Within HSE06@PBE, a 2D sheet of In₅GaTe₆ is found to have an ionization potential of 5.80 eV.
ε-InSe (P6̄m2, no. 187) (+1% biaxial strain in the (0001) plane) was studied in PET-OMAD-S+D3(BJ) (machine-learned potential), where its energy relative to the unstrained cell equals 1.498 meV/atom and its mean in-plane stress, positive in tension equals 0.830 GPa.
Experiment gives unstrained In2S3 (R-3c) a volume of 21.83 Å³/atom (diffraction). gamma-In₂S₃ (P3̄m1, no. 164) (-1% biaxial strain in the (0001) plane) was studied in PBE+D3(BJ), where its volume equals 22.2 Å³/atom.
In experiments on unstrained Sn (Fd-3m), the volume is 34.19 Å³/atom (diffraction). Within DFT-LDA, gray tin (Sn) (-1.5% biaxial strain in the (001) plane) is found to have a volume of 33.8 Å³/atom.
Within GGA-PBEsol, CrHfN2 (P4/mmm) is found to have a density of 10.46 g/cm³, a mean distance to the nearest neighbour of 2.159 Å, a lattice constant a of 3.083 Å, a lattice constant c of 4.317 Å and a mean distance from the Hf site to its 6 nearest neighbours of 2.173 Å.
Within SevenNet-0 (machine-learned potential), AlTaO₄ (C2/m, no. 12) (-2% biaxial strain in the (001) plane) is found to have an energy relative to the unstrained cell of 11.14 meV/atom and a mean in-plane stress, positive in tension of -7.608 GPa.
Within GGA-PBE, Mg2TiGeO6 (R3) (-0.8% biaxial strain in the (10-10) plane) is found to have a hole mass (harmonic mean over directions) of 1.647 m_e, an energy relative to the unstrained cell of 1.296 meV/atom and a mean in-plane stress, positive in tension of -2.435 GPa.
When AlPO4 (P3121) is measured, the formation enthalpy is -1733.4 kJ/mol (berlinite, 298.15 K). berlinite (AlPO₄) (P3₁21, no. 152) was studied in r²SCAN, where its formation energy equals -2.93 eV/atom.
Within r²SCAN, a 2D sheet of CdBr₂ is found to have a mean distance to the nearest neighbour of 2.626 Å, a height between the outermost atoms of 3.242 Å, a lattice constant a of 4.132 Å and a mean distance from the Cd site to its 4 nearest neighbours of 2.626 Å.
Within MACE-MPA-0 (machine-learned potential), Ru₂PdPtSi₂ (P6̄m2, no. 187) is found to have a volume of 13.7 Å³/atom.
Within DFT-LDA, a sheet of GeSnSe4 (+1.6% biaxial strain in its plane) is found to have an energy relative to the unstrained cell of 5.363 meV/atom and a mean in-plane stress, positive in tension of 1.415 N/m.
Experiment gives Na2Te (Fm-3m) a volume of 32.42 Å³/atom (diffraction). Within SCAN, antifluorite Na₂Te is found to have a volume of 31.8 Å³/atom.
Within rev-vdW-DF2, Ge₂SSe (Pmc2₁, no. 26) (+3% biaxial strain in the (001) plane) is found to have a lattice constant a of 3.900 Å, a lattice constant b of 4.482 Å, a lattice constant c of 10.62 Å, a density of 4.583 g/cm³, a mean distance to the nearest neighbour of 2.497 Å and a shortest distance from S to its first shell of neighbours of 2.428 Å.
HfSnO₄ (Cmmm, no. 65) (+1.6% biaxial strain in the (001) plane) was studied in PBE0@PBE, where its calculated smallest direct gap equals 4.767 eV.
Si₂CN₄ (Aea2, no. 41) was studied in GGA-PBE, where its electron effective mass equals 1.05 m_e.
Within GGA-PBE, HfCrTiN₃ (P3m1, no. 156) (remark: not the ground state) is found to have a magnetic moment of 0.31 μB/atom.
Within GGA-PBEsol, Hf₂SnSiO₈ (Immm, no. 71) (remark: doubtful: it includes the strain energy of another functional's geometry) is found to have a formation energy of -2.81 eV/atom.
Within PET-MAD-S 1.6 (machine-learned potential), rock-salt HfN (Fm-3m) (remark: without LO-TO splitting) is found to have a highest zone-center phonon of 493 cm-1.
Pb2AlTaO6 (P4/mmm) was studied in GGA-PBE (remark: doubtful: it includes the strain energy of another functional's geometry), where its formation energy equals -2.17 eV/atom.
When SiC (R3m) is measured, the volume is 10.33 Å³/atom (diffraction). Within non-SCC DFTB (tight binding), rock-salt SiC (Fm-3m) is found to have a volume of 11.4 Å³/atom.
Within SevenNet-0 (machine-learned potential), Pb₄SnSe₅ (I4/mmm, no. 139) (-0.8% biaxial strain in the (001) plane) is found to have a volume of 29.2 Å³/atom.
Within GGA-PBEsol, ScTi₆Sn₆ (P6/mmm, no. 191) is found to have a density of states within about 0.4 eV of the Fermi level of 0.996 states/eV per atom.
Within GGA-PBE, RuFeTe₄ (P2/m, no. 10) (+2% uniaxial strain along [010]) is found to have a calculated smallest direct gap of 0.868 eV.
Experiment gives unstrained MgTe (β, wurtzite, P63mc) a band gap of 3.49 eV (direct). Within HSE03, wurtzite MgTe (P6₃mc, no. 186) (-2% biaxial strain in the (11-20) plane) is found to have a calculated smallest direct gap of 3.061 eV.